Calculated properties

PdNi2Al in P4/mmm, -1.5% uniaxial strain along [001] / hybrid DFT (HSE06) / net spin moment 0.32 Bohr magnetons per atom
NiIr3Co4 in C222 / DFT (PBEsol) (remark: doubtful: it relaxed to a cell whose proportions differ from the given one's by over 8%) / net spin moment 0.69 Bohr magnetons per atom
Co7Ga in Fm-3m / r2SCAN+rVV10 / net spin moment 1.48 Bohr magnetons per atom
hexagonal GaMnPt in P6_3/mmc / r2SCAN+SOC / net spin moment 1.35 Bohr magnetons per atom; vs experimental value: net moment = 1.1 μB/atom (saturated by a field of about 0.5 T along c, from 2 to 50 K, by magnetometry, on a single crystal)
Al3W2V in P4/mmm, on the lattice of Ta3W2V / hybrid DFT (HSE06) / net spin moment 0.63 Bohr magnetons per atom
GeO4V in I-4, uniaxial strain ∥ [001]: -3%, transverse dimensions constant / hybrid DFT (HSE06) / net spin moment 0.17 Bohr magnetons per atom
FeInLa2O6 in R-3 / optB88-vdW+SOC (remark: not the ground state) / net spin moment 0.50 Bohr magnetons per atom
CoGaMn2 in F-43m, +0.8% (111) biaxial strain / DFT (r2SCAN) / net spin moment 2.00 Bohr magnetons per atom; vs experimental value: unstrained CoGaMn2 (F-43m): saturation moment per atom = 0.5125 μB (polycrystal, 5 K, SQUID VSM magnetisation)
IrLa6O12 in R-3 / mBEEF / net spin moment 0.16 Bohr magnetons per atom
La2Mn2O3Te2 in I4/mmm, (100) biaxial strain, ε∥ = -2.4%, ε⊥ = 0 / DFT (r2SCAN) / net spin moment 0.00 Bohr magnetons per atom
AsF6Fe in R-3 / DFT (LDA) (remark: not the ground state) / net spin moment 0.62 Bohr magnetons per atom
BaFeO6Ru in P312 / PBEsol+SOC (remark: doubtful) / net spin moment 0.01 Bohr magnetons per atom
AlCoPt2 in P4/mmm / hybrid DFT (HSE06) / net spin moment 0.53 Bohr magnetons per atom
CrGaRu2 in Fm-3m / DFT (PBEsol) / net spin moment 0.29 Bohr magnetons per atom
F6NiPd in R-3 / DFT (r2SCAN) / net spin moment 0.25 Bohr magnetons per atom; vs experimental value: saturation moment per atom = 0.177 μB (LiSbF6 type, 4.2 K, magnetization vs 1/H)
Ca2LaFeO6 in Fm-3m / EV93 (remark: not the ground state) / net spin moment 0.30 Bohr magnetons per atom
CuFePd2 in P4/mmm, -1.5% uniaxial strain parallel to [001] / HISS (remark: doubtful: it relaxed to a cell whose proportions differ from the given one's by over 8%) / net spin moment 0.95 Bohr magnetons per atom
CrH6Na3 in R-3 / B3PW91 / net spin moment 0.30 Bohr magnetons per atom
1T-CrSe2 / DFT (LDA) / net spin moment 0.74 Bohr magnetons per atom
Fe2BiSbO8 in Immm, +2.4% uniaxial strain along [100] / hybrid DFT (HSE06) / net spin moment 0.00 Bohr magnetons per atom
Mn2MoPt in P4/mmm / TM (remark: doubtful: it relaxed to a cell whose proportions differ from the given one's by over 8%) / net spin moment 0.99 Bohr magnetons per atom
full-Heusler AlCo2Mn, (111) biaxial strain, ε∥ = +2.4%, ε⊥ = 0 / DFT (PBEsol) / net spin moment 1.01 Bohr magnetons per atom; vs experimental value: unstrained AlCo2Mn (Fm-3m): saturation moment per atom = 0.99 μB (polycrystal, 5 K, SQUID magnetometry)
CdI2-type I2V, -3% uniaxial strain parallel to [1-100] / DD-RSH-CAM / net spin moment 1.00 Bohr magnetons per atom
Cr2Nb in Fd-3m, in the unit cell of VCr2 / AM05 / net spin moment 0.00 Bohr magnetons per atom
Co2Fe8GaSn in I4/mmm / r2SCAN+rVV10 / net spin moment 2.06 Bohr magnetons per atom
Mn5S2Te3 in R3m, in the unit cell of Zn5S2Te3 / HSEsol / net spin moment 2.50 Bohr magnetons per atom
BBa2O6Ru in Fm-3m / hybrid DFT (HSE06) (remark: not the ground state) / net spin moment 0.30 Bohr magnetons per atom
Cl5Cs2MoO in I4mm / PBEsol+U / net spin moment 0.11 Bohr magnetons per atom
AlNi2Rh in P4/mmm / DFT (LDA) / net spin moment 0.00 Bohr magnetons per atom
ScCo2Ag in P4/mmm / DFT (PBEsol) / net spin moment 0.43 Bohr magnetons per atom
NaNdSe2 in R-3m / DFT (r2SCAN) / net spin moment 0.75 Bohr magnetons per atom
NbReSe2Te2 in P3m1 / rVV10 (remark: doubtful: two programs disagree under rVV10) / net spin moment 0.02 Bohr magnetons per atom